First-principles data

Formula	Space group	System	expt.	Method	Remark	Result
h-tungsten(VI) oxide	P6/mmm	-	WO3 (P6/mmm): band gap = 2.81 eV (nanostructure, UV-vis diffuse reflectance)	r2SCAN	-	calculated band gap 0.6 eV
ordered Ta0.5Nb0.5C	P-6m2	under biaxial strain of -0.8% in the (0001) plane	-	PBE	-	volume 13 Å³ per atom
ordered ZrW0.5Mo0.5N2	Cm	-	-	r2SCAN+rVV10	doubtful: the average over energy may be far from the value at the Fermi level itself, and can even change the other way	density of states within about 0.2 eV of the Fermi level 0.288 states/eV per atom
CuPt-type GaAs0.5Sb0.5	-	-	-	PBE	-	volume 27 Å³ per atom
HfMg2SiO6	R3	uniaxial strain ε = +1.2% along [0001]	-	HSE06@PBE	-	calculated smallest direct gap 6.677 eV
W3NbCN3	Cm	-	-	PET-OMAD-S (machine-learned potential)	-	formation energy -0.2 eV per atom
infinite-layer CoCaO2	P4/mmm	uniaxial strain ε = +2% along [100]	-	PBEsol	-	calculated band gap 0.0 eV
Sr2HgB2O6	R-3m	-	-	PBEsol	-	mean electron effective mass 0.38 electron masses
yttrium tantalate (YTaO4)	Cmmm	-	-	MACE-MPA-0 (machine-learned potential)	-	bulk modulus 171 GPa
Pb3La5C	P6_3/mcm	-	-	LDA	doubtful: it includes the strain energy of another functional's geometry	formation energy -0.5 eV per atom
ordered Si0.5Ge0.5	Cm	applied [001]–[010] shear of +1.5%	Si0.5Ge0.5 (alloy, amorphous): optical gap = 1.43 eV (film, hydrogenated a-Si,Ge:H, about 50 at.% Ge, magnetron sputtered, Tauc plot)	SCAN	-	calculated band gap 0.7 eV
SrTiO3	P4mm	+1.6% biaxial strain in the (001) plane	unstrained SrTiO3 (Pm-3m): volume = 11.91 Å³/atom (diffraction)	PBEsol	-	volume 12 Å³ per atom
Fe2OSe	R-3m	-	-	PBEsol	not the ground state	formation energy -0.3 eV per atom
ZnCdSrAs2	P3m1	under biaxial strain of +1% in the (0001) plane	-	SevenNet-l3i5 (machine-learned potential)	-	volume 25 Å³ per atom
In4YN5	R-3m	-	-	PBE	-	volume 14 Å³ per atom
SnCdSe2	P4/nmm	-	-	rev-vdW-DF2	-	density of states within about 0.2 eV of the Fermi level 0.263 states/eV per atom